First-principles data

crystal, space group, system, theory, remark, result, experiment
monoclinic Ag2 K1 P2 Rb3, Pm, -, r2SCAN+rVV10, -, calculated largest eigenvalue gap in the neighborhood of the Fermi level 1.403 eV; calculated occupied-unoccupied gap 1.403 eV, -
monoclinic K2 O5 S2, P2₁/m, "neutral point defect V_S (next to 2 O), 36-atom cell", HSE, -, calculated largest eigenvalue gap in the neighborhood of the Fermi level 4.556 eV; calculated occupied-unoccupied gap 4.556 eV, -
Zn3STe2, C222, "neutral Te-on-Zn antisite (next to 2 S and 2 Te), 24-atom cell", r2SCAN+rVV10, -, calculated largest eigenvalue gap in the neighborhood of the Fermi level 0.396 eV; calculated occupied-unoccupied gap 0.396 eV, -
delafossite AgAlO2, R-3m, "Cd substituting for Al, 1 in 7", HSE, -, calculated largest eigenvalue gap in the neighborhood of the Fermi level 2.712 eV; calculated occupied-unoccupied gap 0.000 eV, "undoped AgAlO2 (3-layer polytype, R-3m): band gap = 3.2 eV (powder, diffuse reflectance)"
tetragonal Cl4 Cs2 I2 Te1, I4/m, "neutral point defect V_Te, 36-atom cell", HISS, -, calculated largest eigenvalue gap in the neighborhood of the Fermi level 2.586 eV; calculated occupied-unoccupied gap 2.586 eV, -
Na₂NiFeF₇ weberite, -, "point defect In_Ni, 1 in 4", HSEsol, not the ground state, calculated largest eigenvalue gap in the neighborhood of the Fermi level 3.087 eV; calculated occupied-unoccupied gap 0.000 eV; net μ_spin per cell 25 μB; largest atomic spin magnetic moment 4.123 μB, -
MgTa2S4, Imm2, "P substituting for S (4-fold site), 1 in 20", HSE, -, calculated largest eigenvalue gap in the neighborhood of the Fermi level 0.365 eV; calculated occupied-unoccupied gap 0.000 eV, -
monoclinic Cs2 Sb2 Sn1, C2/c, "point defect Bi_Sb, 1 in 12", HSE, -, calculated largest eigenvalue gap in the neighborhood of the Fermi level 1.240 eV; calculated occupied-unoccupied gap 1.240 eV, -
β-distrontium silicate, -, "point defect Ag_Sr (8-fold site), 1 in 8", HSE, -, calculated largest eigenvalue gap in the neighborhood of the Fermi level 3.776 eV; calculated occupied-unoccupied gap 1.771 eV; net μ_spin per cell 1 μB; largest atomic spin magnetic moment 0.462 μB, -
beta-hafnium molybdate, C2/c, "point defect S_O (3-fold site), 1 in 32", HSE, -, calculated largest eigenvalue gap in the neighborhood of the Fermi level 2.863 eV; calculated occupied-unoccupied gap 2.863 eV, -
Sn2ZnO3, Pmmn, -, DD-r2SCANH, -, calculated largest eigenvalue gap in the neighborhood of the Fermi level 1.835 eV; calculated occupied-unoccupied gap 1.835 eV, -
tetragonal Cs1 F2, I4/mmm, -, r²SCAN, -, calculated largest eigenvalue gap in the neighborhood of the Fermi level 1.961 eV; calculated occupied-unoccupied gap 1.961 eV, -
orthorhombic Al1 Na1 P2 S6, Fdd2, -, HSE, -, calculated largest eigenvalue gap in the neighborhood of the Fermi level 3.734 eV; calculated occupied-unoccupied gap 3.734 eV, -
tetragonal Mn1 Na2 Se4 Sn1, I4̄, "point defect Cr_Mn, 1 in 4", HSE, -, calculated largest eigenvalue gap in the neighborhood of the Fermi level 2.260 eV; calculated occupied-unoccupied gap 2.260 eV; net μ_spin per cell 1 μB; largest atomic spin magnetic moment 4.572 μB, -
monoclinic C2 N2 Ni1 S2, C2/m, -, r²SCAN, -, calculated largest eigenvalue gap in the neighborhood of the Fermi level 1.291 eV; calculated occupied-unoccupied gap 1.291 eV, "band gap = 2.5 eV (powder, diffuse reflectance)"
hexagonal ordered Li₃As₀.₅Sb₀.₅, P6̄m2, "neutral point defect Fᵢ, 24-atom cell", HSE, -, calculated largest eigenvalue gap in the neighborhood of the Fermi level 0.992 eV; calculated occupied-unoccupied gap 0.000 eV, -
monoclinic ordered Ga₀.₂₅Al₀.₇₅N, P2₁, "point defect Ge_Ga, 1 in 4", HSE, -, calculated largest eigenvalue gap in the neighborhood of the Fermi level 4.295 eV; calculated occupied-unoccupied gap 0.000 eV, "Ga0.25Al0.75N (alloy, wurtzite, P63mc): band gap = 5.25 eV (film, 300 K, deep-UV photoluminescence)"
orthorhombic Au1 La1 S2, Pbcm, "neutral point defect Cuᵢ, 32-atom cell", r2SCAN+D3(BJ)-ATM, -, calculated largest eigenvalue gap in the neighborhood of the Fermi level 1.454 eV; calculated occupied-unoccupied gap 0.000 eV, -
chalcopyrite zinc silicon diarsenide, -, "point defect Hf_Zn, 25% Hf", BEEF-vdW, doubtful: the cell isn't fully relaxed, calculated largest eigenvalue gap in the neighborhood of the Fermi level 0.848 eV; calculated occupied-unoccupied gap 0.000 eV, "undoped ZnSiAs2 (chalcopyrite, I-42d): band gap = 1.7 eV (298 K)"
orthorhombic ordered Mg₀.₅Cd₀.₅Te, Pmm2, "point defect Bi_Te (site 6 of 6), 16.7% Bi", r²SCAN, doubtful, calculated largest eigenvalue gap in the neighborhood of the Fermi level 0.360 eV, -
perovskite cupric selenite, Pnma, "point defect Te_Se, 12.5% Te", HSE, doubtful, calculated largest eigenvalue gap in the neighborhood of the Fermi level 2.961 eV, undoped CuSeO3 (phase not stated): band gap = 3.9 eV
monoclinic Ga2S3, Cc, "Re substituting for Ga (site 2 of 2), 1 in 12", DSH, -, calculated largest eigenvalue gap in the neighborhood of the Fermi level 2.362 eV; calculated occupied-unoccupied gap 2.362 eV, undoped Ga2S3 (Cc): band gap = 2.8 eV
GaAl6PAs6, R3m, -, r²SCAN, -, calculated largest eigenvalue gap in the neighborhood of the Fermi level 1.741 eV; calculated occupied-unoccupied gap 1.741 eV, -
Zn2TiO4, P4322, "Fe substituting for Zn (4-fold site), 1 in 8", SCAN, doubtful, calculated largest eigenvalue gap in the neighborhood of the Fermi level 1.566 eV, "undoped Zn2TiO4 (cubic inverse spinel, Fd-3m): optical gap = 3.56 eV (direct Tauc plot, phase assigned within multiphase powder, diffuse reflectance Tauc plot)"